Crystal; Symmetry; System; expt.; Method; Atomic volume [Å³ per atom]
orthorhombic Ta₃S₂; Aem2; biaxial ε∥ = -1.5%, (100) plane; unstrained Ta3S2 (Aem2): volume 18.05 Å³/atom (diffraction); PBE; 18
monoclinic ordered Sn₀.₁₂₅Si₀.₈₇₅; P2₁/m; uniaxial strain ε = -1.6% along [001]; -; GFN1-xTB (tight binding); 23
hexagonal Mn₂CoNiGe₂; P6̄m2; biaxial ε∥ = -1%, (0001) plane; -; PBEsol; 12
Ti₃C₂Si MAX phase; -; biaxial ε∥ = +1.6%, (0001) plane; unstrained Ti3C2Si (P63/mmc): volume 11.89 Å³/atom (diffraction); PBE; 12
trigonal SnBi₄Te₇; P3̄m1; biaxial ε∥ = -0.75%, (0001) plane; -; LDA; 32
monoclinic NdFe₃B₄O₁₂; C2; -; NdFe3B4O12 (R32): volume 10.07 Å³/atom (diffraction); PBE+U; 10
4H-SiC; P63mc; started as P63mc (form 2); SiC (R3m): volume 10.36 Å³/atom (diffraction); non-SCC DFTB (tight binding); 11
C11b molybdenum disilicide; -; -; volume 13.42 Å³/atom (diffraction); PBE; 14